Simulation summary

When K2CuMnSe4 (space group Fddd) is calculated with r²SCAN+rVV10, the mean atomic volume is 26.1 Å3/atom.
We ran DFT (r2SCAN) on NaSrAlF6 (space group Pna21) and found that its mean atomic volume is 12.5 Å3/atom. Measurements on NaSrAlF6 (Pna21) find a volume of 12.72 Å³/atom (diffraction).
We ran DFT (r2SCAN) on LaNiScS3 (space group P21/m) and found that its mean atomic volume is 19.8 Å3/atom.
We ran r²SCAN+U on NiCo3F8 (space group P1) and found that its mean atomic volume is 13.6 Å3/atom.
When CaScZn10 (space group Pmmm) is calculated with DFT (r2SCAN), the mean atomic volume is 16.3 Å3/atom.
When LaMnNi3Al (space group P-6m2) is calculated with DFT (r2SCAN), the mean atomic volume is 15.6 Å3/atom.
We ran DFT (r2SCAN) on La2MnC2 (space group C2/m) and found that its mean atomic volume is 18.2 Å3/atom.
We ran r²SCAN+rVV10 on La6GeAs5 (space group C2/m) and found that its mean atomic volume is 29.6 Å3/atom.
When CsAsIF3 (space group C2/m) is calculated with DFT (r2SCAN), the mean atomic volume is 26.7 Å3/atom.
When Sc3Cu2 (space group P4/mmm) is calculated with DFT (r2SCAN), the mean atomic volume is 18.6 Å3/atom.
When Mn2V3Te8 (space group C2/m) is calculated with r²SCAN+rVV10, the mean atomic volume is 25.9 Å3/atom.
When Y3Mg3PdCuAl (space group P-6) is calculated with DFT (r2SCAN), the mean atomic volume is 22.3 Å3/atom.
We ran r²SCAN+U on FePuF6 (space group P-1) and found that its mean atomic volume is 13.9 Å3/atom.
When Nd3Ru2Ge2 (space group Pbcm) is calculated with DFT (r2SCAN), the mean atomic volume is 22.2 Å3/atom.
We ran DFT (r2SCAN) on CaLa2SnO6 (space group R-3) and found that its mean atomic volume is 14.5 Å3/atom.
When Zr5Mn4Au (space group P4/mmm) is calculated with DFT (r2SCAN), the mean atomic volume is 19.1 Å3/atom.
When Ba2PdPt3Bi4 (space group P-4m2) is calculated with r²SCAN+rVV10, the mean atomic volume is 26.0 Å3/atom.
We ran DFT (r2SCAN) on Y3Mg3RhAu2 (space group P-62m) and found that its mean atomic volume is 22.1 Å3/atom.
When iron triantimonide (space group Im-3) is calculated with DFT (r2SCAN), the mean atomic volume is 24.3 Å3/atom.
We ran DFT (r2SCAN) on Pd2Pt4In2B (space group I4/mmm) and found that its mean atomic volume is 15.3 Å3/atom.
We ran r²SCAN+U on HoMn2O5 (space group Pbam) and found that its mean atomic volume is 10.8 Å3/atom.
When Bi3SeBr7 (space group P3m1) is calculated with r²SCAN+rVV10, the mean atomic volume is 33.9 Å3/atom.
When EuSiN2 (space group I-42d) is calculated with DFT (r2SCAN), the mean atomic volume is 12.9 Å3/atom.
When Cu2AgSn (space group Fm-3m) is calculated with DFT (r2SCAN), the mean atomic volume is 15.6 Å3/atom.